First-principles data

crystal; symmetry; system; theory; remark; result; measured
alpha-elemental thallium(11-20) surface; -; 6.9 Å thick layer; PBEsol; doubtful; DOS near E_F (about ±0.2 eV) 0.438 states/eV per atom; -
ordered Al0.8Ga0.2As; Cm; -; LAK; -; cell volume per atom 23.6 Å³ per atom; -
CGe3Si3; Cm; -; PBEsol; -; "unit-cell parameter a 12.33 Å; lattice constant b 3.681 Å; cell parameter along the c axis 11.17 Å"; -
lanthanum niobium oxide La3NbO7; Cmcm; -; MACE-MPA-0 (machine-learned potential); -; cell volume per atom 15.2 Å³ per atom; volume = 15.01 Å³/atom (diffraction)